{"compound": "Ni2PtMo", "space_group": "I-4m2", "method": "r2SCAN meta-GGA", "V/N [A^3/atom]": 12.8}
{"compound": "ordered GeS0.5Se0.5", "space_group": "I41/amd", "method": "WC", "E_form [eV per atom]": -0.27}
{"compound": "Co2AuSn2", "space_group": "P3m1", "system": "at 3 GPa", "method": "revTPSS", "average DOS within approximately ±0.2 eV of the Fermi level [states/eV per atom]": 0.768, "spin polarization near the Fermi level [%]": -38.12, "largest atomic spin magnetic moment [Bohr magnetons]": 0.768}
{"compound": "CdHgZn2Te4", "space_group": "I-4", "method": "Stillinger-Weber (force field)", "remark": "without LO-TO splitting", "highest-frequency Γ mode without LO–TO splitting [cm^-1]": 264}
{"compound": "Mg2CsCl5", "space_group": "C2", "method": "PET-OMat-S (machine-learned potential)", "B0 [GPa]": 5}
{"compound": "CSi4", "space_group": "I-4m2", "method": "r2SCAN meta-GGA", "lowest optical phonon frequency at Γ (imaginary shown as negative) [cm^-1]": 119.3}
{"compound": "MgCd3Pd6Si2", "space_group": "R3m", "method": "DFT (PBEsol)", "B0 [GPa]": 145}
{"compound": "Nb4Ta4VHf", "space_group": "P-1", "method": "DFT (PBEsol)", "B0 [GPa]": 182}
{"compound": "HfCo2Si2", "space_group": "I4/mmm", "system": "under biaxial strain of +1% in the (110) plane", "method": "WC", "average DOS within approximately ±0.2 eV of the Fermi level [states/eV per atom]": 0.501}
{"compound": "Cd4HgSeTe4", "space_group": "I-4", "system": "+1.2% uniaxial strain along [110]", "method": "DFT (PBEsol)", "lowest optical phonon frequency at Γ (imaginary shown as negative) [cm^-1]": 32.63}
{"compound": "SrO2", "space_group": "C2/c", "system": "pressure: 10 GPa", "method": "DFT (PBEsol)", "a [Å]": 7.245, "lattice parameter b [Å]": 3.429, "lattice parameter c [Å]": 7.245, "ρ [g/cm^3]": 5.295, "mean nearest-neighbor separation [Å]": 1.800, "shortest O–neighbor distance in the first coordination shell [Å]": 1.473, "expt.": "SrO2 (I4/mmm) at ambient pressure: density 4.78 g/cm³"}
{"compound": "Nb2ScLuO8", "space_group": "I-4m2", "method": "HSE06+BSE", "remark": "doubtful", "binding energy of the lowest Q = 0 exciton [eV]": 0.488, "RI at 589 nm (incl. excitons)": 2.148}
{"compound": "SnPt2Sc", "space_group": "P4/mmm", "method": "SCAN", "V/N [A^3/atom]": 17.4, "expt.": "SnPt2Sc (Fm-3m): volume 17.28 Å³/atom (diffraction)"}
{"compound": "In4AlAs3Sb2", "space_group": "Imm2", "method": "DFT (PBEsol)", "E_form [eV per atom]": -0.15}
{"compound": "Mg2NbN3", "space_group": "C2/m", "method": "r2SCAN meta-GGA", "direction-averaged optical dielectric constant": 8.347, "polarization-averaged long-wavelength refractive index": 2.889}
{"compound": "ScHfAg4", "space_group": "P4/mmm", "method": "r2SCAN meta-GGA", "average DOS within approximately ±0.2 eV of the Fermi level [states/eV per atom]": 0.423, "direction-averaged Drude plasma frequency [eV]": 3.201, "Drude ħω_p (ab-plane component) [eV]": 3.718, "directionally averaged resistivity–mean free path product [10⁻¹⁶ Ω m²]": 20.52, "product of resistivity and electron mean free path in the ab plane [10⁻¹⁶ Ω m²]": 14.81}